First-principles data

compound; space group; case; method; volume [Å³/atom]; measured
IrPd; #123; superlattice period 1 + 1; DFT (PBEsol); 14.2; -
TiCrCoNiSb2; R3m; 1 + 1 superlattice; SevenNet-l3i5 (machine-learned potential); 17.2; -
cubic CsCdCl3; Pm-3m; -; DFT (r2SCAN); 29.1; volume 28.12 Å³/atom (diffraction)
CuAu-ordered GaInP2; -; -; DFT (PBE); 23.5; -
AlGaCO; #160; superlattice period 1 + 1; MACE-MPA-0 (machine-learned potential); 12.3; -
Ti4Ag2LiCu; #99; superlattice period 2 + 2; r²SCAN+D3(BJ); 16.0; -
HfZrSe2Te2; Cm; 1 + 1 superlattice; DFT-LDA; 25.6; -
BaLaAl2Si2; #191; superlattice period 2 + 2; DFT (PBEsol); 25.1; -
CuRh; R-3m; 1 + 1 superlattice; DFT (PBEsol); 12.6; -
AlInGa2Sb4; #156; superlattice period 1 + 1; DFT (PBE); 31.7; -
ZrTaW; #74; -; PET-OMAD-S (machine-learned potential); 18.5; -
RuPtNi2Si2Ge2; Pm; 1 + 1 superlattice; DFT (PBEsol); 13.8; -